Calculated properties

## YCuMg5 in P4/mmm
PET-OMat-S (machine-learned potential) results
bulk modulus K: 41 GPa

## SiO2 in C2221, at 6 GPa
PET-OMAD-S (machine-learned potential) results
bulk modulus K: 48 GPa
measured: SiO2 (amorphous, fused silica) at ambient pressure: bulk modulus 37 GPa (298 K, adiabatic)

## Y3ScC2Se2 in P3m1
HSE06 hybrid DFT results
calculated direct band gap: 1.070 eV

## GePbCSn in P4̄m2
DFT (PBEsol) results
lowest zone-center optical phonon frequency (negative if imaginary): 29.96 cm-1

## Mo₂Si₃C₅ in R3m, (0001)-plane biaxial strain: +1%
PET-OMat-S (machine-learned potential) results
average volume per atom: 11.5 Å^3/atom

## YbHgSn in P6₃mc, +2% equibiaxial strain in (0001), other strain components zero
r2SCAN meta-GGA results
ΔE vs. the undeformed cell: 9.223 meV/atom
mean in-plane stress σ∥ (positive = tensile): 2.708 GPa

## CsCl-type rhodium aluminide, (111)-plane biaxial strain: -1%
HSE06 hybrid DFT results
remark: without LO-TO splitting
highest phonon wavenumber at q = 0 (without LO–TO splitting): 301 cm-1

## RaCd2Bi2 in P-3m1
r2SCAN meta-GGA results
mean density of states in a window of roughly ±0.2 eV centred on EF: 0.069 states/eV per atom

## Ir₂CuPtAl₄ in C222
DFT-LDA results
mean density of states in a window of roughly ±0.4 eV centred on EF: 0.309 states/eV per atom
mixing energy relative to IrCuAl₂ and IrPtAl₂ in the Cmme structure: -27.64 meV/atom

## In₂Al₂PAs₃ in P3m1, (101̄0)-plane biaxial strain: -2.4%
r2SCAN meta-GGA results
ΔE vs. the undeformed cell: 12.79 meV/atom
mean in-plane stress σ∥ (positive = tensile): -3.493 GPa

## Ba₂OsBiO₆ in R3̄
r2SCAN+SOC results
remark: not the ground state
net spin moment: 0.29 μB/atom

## MoZn₄ in Im3̄m
DFT (PBEsol) results
net spin moment: 0.34 μB/atom

## C40 titanium disilicide
r2SCAN meta-GGA results
crystal density: 4.120 g cm⁻³
mean nearest-neighbour distance: 2.564 Å
unit-cell parameter a: 4.705 Å
c-axis lattice parameter: 6.562 Å
Ti-site bond length averaged over the 10 nearest neighbours: 2.664 Å
measured: TiSi2 (P6422): a = 4.71, c = 6.53 Å (film, convergent-beam electron diffraction with pattern matching); TiSi2 (orthorhombic, Fddd): density 4 g/cm³

## Al₃As₂Sb in I4̄m2
DFT-LDA results
ΔHf: -0.34 eV per atom

## Sr₂PtP in Amm2
DFT (PBEsol) results
mean density of states in a window of roughly ±0.2 eV centred on EF: 0.587 states/eV per atom
mean Fermi velocity ⟨vF⟩: 3.029 10⁵ m/s
G_VRH: 25.92 GPa
isotropic Young's modulus in the Voigt–Reuss–Hill (VRH) scheme: 67.06 GPa
direction-averaged ωp: 2.663 eV
mean ρ0 × λ over crystal directions: 25.18 10⁻¹⁶ Ω m²

## Rb₂SeBr₄ in I4/mmm
r2SCAN meta-GGA results
effective mass of electrons: 0.70 m_0

## Zn2SnSiSbP3 in P1
DFT (PBEsol) results
remark: doubtful
εs: 15.8

## spinel cadmium indium oxide in Fd3̄m
r2SCAN meta-GGA results
lowest zone-center optical phonon frequency (negative if imaginary): 86.53 cm-1
mean electronic dielectric constant ε∞: 4.376
directionally averaged long-wavelength refractive index: 2.092
ne − no: 0.000

## Hg4SSe3 in Cm
PET-OMat-S+D3(BJ) (machine-learned potential) results
ΔHf: -0.16 eV per atom

## Sr₂CoO₂Cl₂ in I4/mmm
HISS results
net spin moment: 0.43 μB/atom

## Sn₅S₂Se₂Te in R3m
r2SCAN meta-GGA results
remark: without LO-TO splitting
highest phonon wavenumber at q = 0 (without LO–TO splitting): 217 cm-1

## CaLaCd₂ in Fm3̄m
DFT (PBEsol) results
average volume per atom: 27.9 Å^3/atom

## In₃GaSeS₃ in Pm, (001)-plane biaxial strain: -2%
PET-OMat-S (machine-learned potential) results
average volume per atom: 26.4 Å^3/atom

## VMo in Imma
r2SCAN meta-GGA results
electrical resistivity at 300 K: 8.1 micro-ohm cm